Computed values

[HSE06] RuAsTe (P21/c): calculated band gap = 1.6 eV
[r²SCAN] Pt₇Cu (Fm3̄m): resistivity ρ at 300 K = 10 micro-ohm cm
[r²SCAN] PbSc₂RuO₆ (R3), +1% biaxial strain in the (0001) plane: largest local spin magnetic moment μ_spin = 1.285 μ_B, elastic strain energy = 2.011 meV/atom, average of the two in-plane principal stresses (tension taken as positive) = 2.568 GPa
[PBEsol] SrLa2TiO6 (R-3): bulk modulus K = 104 GPa
[PBEsol] Mg3ZnTi2O8 (R-3m): bulk modulus K = 165 GPa
[HSE06] Cs2Ag2ZnHgSe4 (C222): mass density = 6.134 g/cm3, average nearest-neighbor distance = 2.858 Å, lattice constant a = 6.219 Å, b-axis length = 14.94 Å, c = 6.198 Å, avg. distance from Hg to its 8 NNs = 2.960 Å
[r2SCAN+rVV10] Ag₂Cu₂TiTe₄ (I4̄2m), +1.5% biaxial strain in the (001) plane: calculated minimum direct band gap = 1.232 eV
[PBEsol] Mg₂LaAs₂ (P3̄m1): bulk modulus K = 66 GPa
[PBEsol] beta-cobalt aluminide: lattice constant a = 2.823 Å, mass density = 6.344 g/cm3, average nearest-neighbor distance = 2.444 Å, avg. distance from Co to its 8 NNs = 2.444 Å; vs experiment: a = 2.864 Å (β, CsCl type), density = 6.14 g/cm³ (B2, from lattice parameters)
[r²SCAN] BeAl₂Te₄ (I4̄) (remark: doubtful): electron band mass = 1.12 m_e
[PBEsol] PtAu₄ (I4/m), +0.75% biaxial strain in the (100) plane (remark: without LO-TO splitting): ω_max(Γ) = 145 1/cm
[PBEsol] half-Heusler NaZnSb (F-43m): volume = 23 Å³/atom; vs experiment: NaZnSb (P4/nmm): volume = 24.61 Å³/atom (diffraction)
[HISS] AgSn (Cmcm): volume = 22 Å³/atom
[PBEsol] MgAuGa (F4̄3m): volume = 20 Å³/atom; vs experiment: MgAuGa (P-62m): volume = 17.62 Å³/atom (296 K, diffraction)
[PBEsol] Gd₃ScO (Pm3̄m), -1.2% biaxial strain in the (001) plane (remark: not the ground state): net magnetization = 4.3 μB per atom
[PET-OMat-S (machine-learned potential)] Zn₂SnSe₄ (I4̄2m): formation enthalpy = -0.5 eV atom⁻¹